BePb₃STe₃ (R3m, No. 160) / DFT-LDA / heat of formation -0.24 eV/atom
manganese monotelluride (MnTe) (P6₃mc, No. 186), in the CdTe lattice / PET-OMat-S (machine-learned potential) (remark: without LO-TO splitting) / ω_max(Γ) 142 cm⁻¹; vs experiment: MnTe (F-43m): highest zone-centre phonon = 190 cm⁻¹ (film, 17 K, Raman scattering)